Within DFT-LDA, WHfO5 (I4mm) (remark: doubtful) is found to have a hole mass (harmonic mean over directions) of 1.548 m_e.
8H-SiC (P63mc) (+1.6% uniaxial strain along [1-100]) was studied in Tersoff (force field), where its volume equals 10.2 Å³ per atom. As measured, unstrained SiC (8-layer polytype, P63mc) has a volume of 10.34 Å³/atom (diffraction).
Within rev-vdW-DF2, PbBaO2 (Pma2) is found to have a theoretical smallest direct gap of 1.745 eV.
Within PET-MAD-S 1.6 (machine-learned potential), MgCu4Sn (F-43m) is found to have a volume of 14.2 Å³ per atom.